Simulation summary

formula, space group, system, functional, remark, result, measured
rhombohedral Pb₇Se₆Te, R3̄m, -, DFT-r2SCAN, -, unit cell dimension a 4.405 Å; c 75.50 Å, -
monoclinic LiCaGaN₂, P2₁/c, "(010) face, 10.3 Å film", r2SCAN+D4, -, VBM depth below vacuum 4.00 eV, -
triclinic Sc₄Mo₄B₅C, P1, -, OFR2, doubtful: it includes the strain energy of another functional's geometry, heat of formation -0.30 eV/atom, -
rhombohedral Ni₆Zn₈Ga, R3̄, "(0001) face, 9.7 Å film", SOGGA, -, DOS near E_F (about ±0.2 eV) 0.630 states/eV per atom, -
trigonal ordered Cd₀.₅Hg₀.₅S₀.₂₅Te₀.₇₅, P3m1, "neutral vacancy on the cadmium sublattice (next to 4 Te), 32-atom cell, from the pure elements", DFT-r2SCAN, doubtful, energy of formation 2.43 eV, -
tetragonal W₂RuAl₅, P4/mmm, "aluminum-site gallium (next to 8 Al and 4 W), 1 in 20", r2SCAN+SOC, -, DOS near E_F (about ±0.4 eV) 0.530 states/eV per atom, -
tetragonal ZrPd₂Al₅, I4/mmm, "(100) face, 4.1 Å film", DFT-r2SCAN, -, avg. NN distance r_NN 2.561 Å; slab thickness d between the centres of the outermost atoms 2.153 Å; shortest interatomic distance d_min 2.503 Å, -
CuAl2-type Ta2Ni, I4/mcm, "In substituting for Ta, 1 in 16", HISS, -, DOS near E_F (about ±0.4 eV) 0.607 states/eV per atom, -
monoclinic MgZn₂Se₂Te, Cm, -, PBE0, -, calculated band-gap energy 2.85 eV, -
rhombohedral Ti₃Ni₄, R3̄, "nickel-site hafnium (14-fold site), 1 in 16", HSE12s, -, DOS near E_F (about ±0.4 eV) 0.623 states/eV per atom, -
monoclinic LiSeAsS, Cm, "arsenic-site germanium, 1 in 8", DFT-PBEsol, doubtful: the cell's symmetry or starting geometry may have kept it from a lower structure, ΔE_sub -0.07 eV, -
calcite-type FeBO3, R-3c, "neutral O vacancy, 40-atom cell, from the pure elements", DFT-PBEsol, doubtful, energy of formation 3.77 eV, -
orthorhombic CaAg₂In₅, Immm, "silver-site copper, 1 in 6", PET-MAD-S 1.6 (machine-learned potential), -, ΔE_sub 0.07 eV, -
orthorhombic Lu₂S₂Te, Immm, "(010) face, 13.1 Å film", SG4, -, CBM depth below vacuum 3.48 eV, -
Ni3AsS, Pmc21, -, DFT-r2SCAN, -, unit cell dimension a 3.637 Å; b 6.478 Å; c 5.843 Å; calculated density 6.828 g/cc; avg. NN distance r_NN 2.216 Å; shortest interatomic distance d_min 2.185 Å, -
Cu3AsS4, I-42m, -, TM, -, DOS near E_F (about ±0.4 eV) 0.203 states/eV per atom, -
tetragonal NbV₄Fe₅, P4/mmm, "(110) face, 4.0 Å film", WC, doubtful: it includes the strain energy of another functional's geometry, surface energy 2.81 J m-2, -
orthorhombic Ti₃GaO, Cmcm, -, OFR2, -, DOS near E_F (about ±0.4 eV) 0.659 states/eV per atom, -
tetragonal Ti₃Ag₂Al, P4/mmm, -, GAM, -, net magnetic moment μ 0.11 μB per atom, -
tetragonal Rb₂CaH₄, I4/mmm, -, DFT-r2SCAN, -, average volume per atom 21.2 A^3/atom, volume 21.43 Å³/atom (diffraction)
monoclinic Pd₄BiSe, C2/m, -, DFT-PBEsol, -, DOS near E_F (about ±0.4 eV) 0.490 states/eV per atom, -
monoclinic BaRuCoO₅, C2/c, "(110) face, 10.4 Å film", DFT-HSE06, doubtful, calculated band-gap energy 1.69 eV, -
LaNiSi2, -, "(11-20) film, about 8 Å thick (on the ordered crystal's own axes)", DFT-HSE06, -, calculated band-gap energy 0.00 eV, -
PtPdS4, C2/m, -, TPSS, doubtful, electron effective mass 0.54 m_e, -
Ta₅Ga₃, -, "film, in (100) orientation,, about 10 Å thick", DFT-PBEsol, -, unit cell dimension a 5.062 Å; b 10.16 Å; avg. NN distance r_NN 2.627 Å; vertical distance between the top and bottom atoms 9.014 Å, -
monoclinic InGa₂Te₂Se, Cm, -, r2SCAN+D3(BJ), -, heat of formation -0.48 eV/atom, -
tetragonal SrNi₂Ga₂, P4/nmm, "(100) face, 6.3 Å film", DFT-r2SCAN, -, DOS near E_F (about ±0.2 eV) 0.492 states/eV per atom, -
monoclinic CrPt₂Al₄, C2/m, "aluminum-site silicon (11-fold site), 1 in 24", DFT-PBEsol, -, "unit cell dimension a 7.337 Å; b 4.236 Å; c 7.211 Å; ⟨d_NN⟩ (dopant site, 11-fold coordination) 2.757 Å; relative change in volume per atom -0.400 %", -
monoclinic SrMg₂Ti₂O₇, Cm, -, DFT-PBEsol, -, heat of formation -2.99 eV/atom, -
trigonal SnSb₄Te₇, P3̄m1, -, rMS-RPBEl, -, calculated E_LUMO − E_HOMO 0.147 eV, -
cubic Ag₇In, Fm3̄m, "indium-site aluminum, 1 in 4", r2SCAN+rVV10, -, DOS near E_F (about ±0.4 eV) 0.231 states/eV per atom, -
rhombohedral LaBr₂, R3m, "nanosheet, 4 layers", vdW-DF-C09, -, DOS near E_F (about ±0.2 eV) 1.417 states/eV per atom, -